Formula; Space group; System; Theory; Volume [Å³/atom]; measured
beta-F3Y; -; -; DFT (r2SCAN); 12.0; volume 11.96 Å³/atom (diffraction)
Ca2N; R-3m; -; RPBE; 25.0; volume 24.02 Å³/atom (298 K, diffraction)
fluorite-type O2Tb; -; 4f electrons treated as valence; DFT-PBEsol; 12.0; volume 11.85 Å³/atom (diffraction)
A15 GeNb3; -; -; optB88-vdW; 17.1; volume 17.25 Å³/atom (diffraction)